First-principles data

lithium triniobate [Cm], at a pressure of 4 GPa
functional: hybrid DFT (HSE06)
calculated energy gap: 3.89 eV
experiment: LiNb3O8 (P21/c) at ambient pressure: band gap = 3.89 eV (powder, optical absorption edge)

TaNbMoMn [Imm2]
functional: r2SCAN+rVV10
DOS near E$_{F}$ (about ±0.4 eV): 0.642 states/eV per atom

Rh10SnPb [C2/m]
functional: hybrid DFT (HSE06)
calculated energy gap: 0.00 eV

yttrium disilicide [I4/mmm]
functional: OFR2
DOS near E$_{F}$ (about ±0.2 eV): 0.346 states/eV per atom
mean carrier speed at the Fermi energy: 7.835 10⁵ m/s

Be$_{2}$Hg$_{4}$Se$_{5}$Te [P3m1]
functional: SG4
mean atomic volume: 25.5 Å^3/atom

Ti$_{3}$Te$_{2}$ [I4/mmm]
functional: DFT-LDA
mean atomic volume: 20.8 Å^3/atom

Hf$_{2}$CuNi [Amm2]
functional: SevenNet-0 (machine-learned potential)
compression modulus: 124 GPa

Ca$_{4}$MgTe$_{3}$S$_{2}$ [Imm2]
functional: DFT (r2SCAN)
mean atomic volume: 27.7 Å^3/atom